Benchmark for LaCo2As2 (I4/mmm)

### Net moment
| source | value | notes |
|---|---|---|
| MS2 | 0.342 μB/atom | calculated |
| PBEsol | 0.33 μB/atom | calculated |
| HSE06 | 0.462 μB/atom | calculated |
| WC | 0.338 μB/atom | calculated |
| rSCAN | 0.4 μB/atom | calculated |
| r2SCAN | 0.404 μB/atom | calculated |
| PBE | 0.331 μB/atom | calculated |
| LDA | 0.309 μB/atom | calculated |
| HSE03 | 0.461 μB/atom | calculated |
| optB86b-vdW | 0.33 μB/atom | calculated |
| lab | 0.176 μB/atom | with 1.98 Co atoms per formula unit, at 10 K, from the magnetisation in a field, on a polycrystal |

### Lattice constant c
| source | value | notes |
|---|---|---|
| PBE | 10.56 Å | calculated |
| PBEsol | 10.24 Å | calculated |
| lab | 10.52 Å | 298 K, diffraction |

### Volume
| source | value | notes |
|---|---|---|
| PBEsol | 16.62 Å³/atom | calculated |
| r2SCAN | 17.26 Å³/atom | calculated |
| PBE | 17.45 Å³/atom | calculated |
| LDA | 16.28 Å³/atom | calculated |
| SevenNet-0 (machine-learned potential) | 17.44 Å³/atom | calculated |
| SevenNet-l3i5 (machine-learned potential) | 17.41 Å³/atom | calculated |
| PET-OMat-S (machine-learned potential) | 17.44 Å³/atom | calculated |
| lab | 17.21 Å³/atom | 298 K, diffraction |